Calculated properties

Within DFT-LDA, trigonal Be8SeO7 (space group P3m1) is found to have a harmonic mean of the directional hole effective masses of 0.758 m_0.
Within DFT (r2SCAN), tetragonal W5Ti3 (space group P-4m2) is found to have an E_form of 0.07 eV/atom.
trigonal ZrPd2P2 (space group P-3m1) was studied in DFT (PBEsol), where its average volume per atom equals 16.1 A^3/atom.
orthorhombic Hg3ZnS2Te2 (space group Amm2) was studied in DFT (PBEsol), where its average volume per atom equals 28.0 A^3/atom.
Within DFT (PBEsol), cubic TiSiO4 (space group F-43m) (under biaxial strain of +1.5% in the (001) plane) (remark: without LO-TO splitting) is found to have a highest optical phonon frequency at Γ of 1059 cm⁻¹.
tetragonal Nb2Co2GaSb (space group I-42d) was studied in vdW-DF2, where its harmonic mean of the directional hole effective masses equals 0.530 m_0.
tetragonal Au3InSb2 (space group I4/mmm) was studied in rev-vdW-DF2, where its E_form equals -0.09 eV/atom.
CrC (space group Fm-3m) (-0.8% biaxial strain in the (110) plane) was studied in DFT-LDA, where its N(E) within ~0.2 eV of E_F equals 1.018 states/eV per atom, its average Fermi velocity equals 3.253 10⁵ m/s and its largest single-site spin moment (m_max) equals 0.000 Bohr magnetons.
Within DFT (PBEsol), K2HfNbO6 (space group Fm-3m) is found to have an average volume per atom of 13.3 A^3/atom.
trigonal GaAl2PBi2 (space group P3m1) (lattice fixed to that of GaAl2PSb2) was studied in hybrid DFT (HSE06), where its computed energy gap equals 0.00 eV.
Within DFT (PBEsol), hexagonal Ti6HfAl (space group P-6m2) is found to have an average volume per atom of 17.2 A^3/atom.
cubic Sr6ZrO8 (space group Fm-3m) was studied in DFT (r2SCAN), where its static k value equals 13.7.
Within optB86b-vdW, Sn2Cu (space group C2/c) is found to have a N(E) within ~0.2 eV of E_F of 0.433 states/eV per atom.
Within r2SCAN+rVV10, rhombohedral GeSc2Te4 (space group R-3m) is found to have an average volume per atom of 29.1 A^3/atom.
Within DFT (PBEsol), Sr3Sc2Cu2O5Se2 (space group I4/mmm) is found to have a computed energy gap of 1.56 eV. Measurements on it find a band gap of 2.9 eV.
orthorhombic HfO2 (space group Pca2_1) (-0.5% [100] uniaxial strain) was studied in WC, where its computed smallest direct gap equals 4.461 eV. In experiments on unstrained HfO2 (phase not stated), the smallest direct gap is 5.9 eV.
Within MACE-MPA-0+D3(BJ) (machine-learned potential), orthorhombic Cd2Zn3S3Se2 (space group Imm2) (under biaxial strain of +1% in the (010) plane) is found to have an average volume per atom of 23.3 A^3/atom.
hexagonal Ti4ZnInO2 (space group P-6m2) (under biaxial strain of +2.4% in the (10-10) plane) was studied in hybrid DFT (HSE06), where its min. optical phonon freq. at Γ (imag. as negative) equals 65.47 cm⁻¹.
Within DFT (r2SCAN), cubic HfAuAl (space group F-43m) is found to have a cell parameter a of 6.237 Å, a ρ of 11.02 g/cm^3, an average nearest-neighbor distance of 2.701 Å, a distance from aluminum to the closest atom in its first coordination shell of 2.701 Å and a maximum first-shell bond length around aluminum of 2.701 Å.
orthorhombic NbPt2 (space group Immm) (+2% [010] uniaxial strain) was studied in r2SCAN+SOC, where its N(E) within ~0.2 eV of E_F equals 0.525 states/eV per atom, its average Fermi velocity equals 6.255 10⁵ m/s, its energy difference ΔE with respect to the unstrained lattice equals 4.341 meV/atom and its tension-positive uniaxial stress equals 4.340 GPa.
AlGaN2 (space group R3m) was studied in DFT (PBEsol), where its static k value equals 9.4.
Within DFT (r2SCAN), CaCdAl8O14 (space group C2) is found to have an average electron effective mass of 0.46 m_0.
Within PET-OMat-S+D3(BJ) (machine-learned potential), ferroelectric LiNbO3 (space group R3c) (-1% biaxial strain in the (0001) plane) is found to have an average volume per atom of 10.6 A^3/atom. When unstrained LiNbO3 (R3c) is measured, the volume is 10.63 Å³/atom (293 K, diffraction).
hexagonal PtCu (space group P6_3/mmc) was studied in MACE-MPA-0 (machine-learned potential), where its Γ-point frequency of the computational cell's topmost phonon branch equals 218.6 cm⁻¹.